Simulation summary

PBEsol+D3 predicts that a (110)-oriented PbGe surface (F-43m, #216) (slab thickness = 11.4 Å) (remark: doubtful: it includes the strain energy of another functional's geometry) has a surface energy of 0.70 J/m².
GGA-PBE gives In3GaAl2N6 (P3m1, #156) a lattice constant a of 3.362 Å and a lattice constant c of 16.52 Å.
rev-vdW-DF2 predicts that a neutral tellurium-site vacancy (V_Te) (next to 3 Sb and 3 Sn) in SnBiSbTe4 (R3m, #160) (supercell size: 28 atoms, reference: pure elements) has a formation energy of 1.98 eV.
r²SCAN gives the (11-20) surface of Pb5S4Se (R-3m) (8.6 Å film) a calculated smallest direct gap of 1.658 eV.
vdW-DF-C09 predicts that a two-dimensional structure of YBi2SbS6 (Cm, #8) (1L) has a formation energy of -0.90 eV per atom.
r²SCAN gives a silicon-for-boron substitution (Si_B) (next to 2 N) in B4N3P (Cm, #8) (1 out of 16) a substitution energy of 5.02 eV.
GGA-PBEsol predicts that SrCa2F6 (I4/mmm) (remark: doubtful) has a hole mass (harmonic mean over directions) of 2.061 m_e.
SevenNet-0 (machine-learned potential) predicts that a (100)-oriented tetragonal hafnium dioxide surface (slab thickness = 9.0 Å) has a surface energy of 1.36 J/m².
LDA predicts that RuIrCo (P3m1, #156) has a lattice constant a of 2.629 Å and a lattice constant c of 6.265 Å.
r²SCAN predicts that the (001) surface of Li4PH (I41/a) (9.0 Å film) has an electron affinity of 1.66 eV.
GGA-PBEsol predicts that pyrite-type silicon diphosphide (Pa-3, #205) has a lattice constant a of 5.691 Å, a density of 3.245 g/cm³, a mean distance to the nearest neighbour of 2.237 Å and a shortest distance between two atoms of 2.160 Å. Measurements on it find a = 5.691 Å (diffraction).
PET-OMat-S (machine-learned potential) predicts that a neutral zirconium-site vacancy (V_Zr) in Ruddlesden-Popper Ba2ZrO4 (I4/mmm, #139) (supercell size: 35 atoms, reference: pure elements) has a formation energy of 15.25 eV.
r²SCAN predicts that neutral interstitial iridium (Ir_i) in anatase iridium dioxide (I4_1/amd, #141) (30-atom simulation cell, O-rich chemical potentials) has a formation energy of 5.63 eV.
LDA predicts that a niobium-for-molybdenum substitution (Nb_Mo) (next to 6 Te) in ordered MoS0.5Te1.5 (P-3m1, #164) (1 out of 12) (remark: doubtful) has a net spin moment of the cell of 0.001 μB and a largest spin moment on one atom of 0.000 μB.
LDA predicts that a sheet of 2H-MoTe2 (P63/mmc) (2 layers) (remark: doubtful) has a hole mass (harmonic mean over directions) of 0.687 m_e.
GGA-PBEsol predicts that a neutral arsenic-on-phosphorus antisite (As_P) (site 3 of 4) in ordered GaP0.8As0.2 (Cm, #8) (30 atoms/cell) has a mean outward shift of the defect site's first shell of neighbours of 0.064 Å and a largest shift of a host atom of 0.067 Å.
HSE predicts that GeSc2S4 (I-4m2, #119) has a calculated band gap of 0.73 eV.
GGA-PBEsol predicts that the (111) surface of Sc (Fm-3m) (5.4 Å film) (remark: doubtful: it includes the strain energy of another functional's geometry) has a surface energy of 1.20 J/m².
revPBE gives a (110)-oriented gallium(III) phosphide surface (slab thickness = 3.9 Å) (remark: doubtful: it includes the strain energy of another functional's geometry) a surface energy of 0.48 J/m². In the lab, it shows a surface energy of 1.9 J/m² (zinc-blende, (110) face).
r²SCAN gives InGa2AlSb2As2 (Cm, #8) (remark: doubtful) a mean electron effective mass of 0.15 electron masses.
GGA-PBEsol predicts that the (0001) surface of α-quartz BeF2 (P3121) (8.7 Å film) has an ionization potential of 9.63 eV.
GGA-PBEsol predicts that a (110)-oriented B2 CoFe surface (slab thickness = 8.0 Å) has a net magnetic moment of 2.24 μB per atom.
PW91 predicts that a (010)-oriented rhodium monosilicide surface (P2_1/c, #14) (slab thickness = 9.2 Å) (remark: doubtful: it includes the strain energy of another functional's geometry) has a surface energy of 1.67 J/m².
GGA-PBE gives a neutral Au-on-Li antisite in AuLiZn2 (Fm-3m) (32-atom cell) a mean outward shift of the defect site's first shell of neighbours of 0.003 Å and a largest shift of a host atom of 0.071 Å.